Calculated properties

* CeNF (space group R-3m), +5.4% shear strain between [1-100] and [0001]: hybrid DFT (HSE06) calculated minimum direct band gap 2.251 eV, energy difference ΔE with respect to the unstrained lattice 9.545 meV atom⁻¹, τ 3.967 GPa
* ordered MgS₀.₂Se₀.₈ (space group Immm, #71): evGW0@r2SCAN calculated minimum direct band gap 3.401 eV
* InHSe (space group P1̄, #2): HSEsol calculated minimum direct band gap 2.074 eV
* Sb₂InSe₄Cl (space group C2/m, #12): r2SCAN0 calculated minimum direct band gap 2.621 eV
* Ga2AlSb3 (space group Cm): HSE06@PBE calculated minimum direct band gap 0.800 eV
* InGaAl₂N₄ (space group C2/m, #12): TASK calculated minimum direct band gap 3.761 eV
* AlInS2 (space group R-3m), on the lattice of ScInS2: hybrid DFT (HSE06) calculated minimum direct band gap 1.966 eV
* Ca5S4Se (space group C2/m): hybrid DFT (HSE06) calculated minimum direct band gap 3.748 eV
* InB₃N₄ (space group Amm2, #38), (010) biaxial strain, ε = +1.5%: hybrid DFT (HSE06) calculated minimum direct band gap 2.290 eV, hole effective mass mh* harmonically averaged over directions 0.763 m_0, energy difference ΔE with respect to the unstrained lattice 7.001 meV atom⁻¹, mean biaxial stress (tension positive) 7.712 GPa
* SiSe₃ (space group P2₁/m, #11): hybrid DFT (HSE06) (remark: doubtful) calculated minimum direct band gap 0.995 eV
* C2H9N4O4P (space group Cc): HSE06+D3(BJ) calculated minimum direct band gap 6.425 eV
* stannite-type copper zinc germanium selenide, (100) biaxial strain, ε = +1%: hybrid DFT (HSE06) calculated minimum direct band gap 0.828 eV, energy difference ΔE with respect to the unstrained lattice 1.073 meV atom⁻¹, mean biaxial stress (tension positive) 0.772 GPa [experiment: unstrained Cu2ZnGeSe4 (I-4): band gap 1.38 eV (powder, diffuse reflectance)]
* MgCd₅Se₃Te₃ (space group Pm, #6): DFT (r2SCAN) calculated minimum direct band gap 0.949 eV
* C₅H₁₄ClN₃ (space group P2₁/c, #14), P = 6 GPa: vdW-DF3-opt2 calculated minimum direct band gap 4.231 eV
* C₃H₆O (space group P2₁/c, #14), P = 6 GPa: r2SCAN+rVV10 calculated minimum direct band gap 3.883 eV
* SiSn (space group P-3m1), +1% uniaxial strain along [11-20]: GW (G0W0 from r2SCAN) (remark: doubtful) calculated minimum direct band gap 0.662 eV
* CaRuO4 (space group I41/amd), -2% biaxial strain in the (001) plane: DFT-PBEsol calculated minimum direct band gap 0.494 eV
* MgTa₂S₄ (space group Imm2, #44), P = 12 GPa: TPSSh calculated minimum direct band gap 0.959 eV
* KTlCl4 (space group I41/a), +1.5% biaxial strain in the (100) plane: GW (G0W0 from PBE) calculated minimum direct band gap 4.941 eV
* zinc oxide (ZnO) (space group P3m1, #156), (0001) biaxial strain, ε = +2.4%: hybrid DFT (HSE06) calculated minimum direct band gap 2.425 eV, median optical transition energy E_med 9.909 eV [experiment: unstrained ZnO (wurtzite, P63mc): band gap 3.2 eV]
* C8O4Se2 (space group Pnnm), at 1 GPa: revM11 calculated minimum direct band gap 7.049 eV
* B1 yttrium nitride, (111) biaxial strain, ε = -0.5%: GW (G0W0 from r2SCAN) calculated minimum direct band gap 1.228 eV [experiment: unstrained YN (Fm-3m): smallest direct gap 1.45 eV (powder, optical absorption edge)]
* MgInF5 (space group C2/c): hybrid DFT (HSE06) calculated minimum direct band gap 6.986 eV
* Rb₄AuH₃ (space group Fmmm, #69), keeping the Cs₄AuH₃ lattice: DFT (r2SCAN) calculated minimum direct band gap 2.383 eV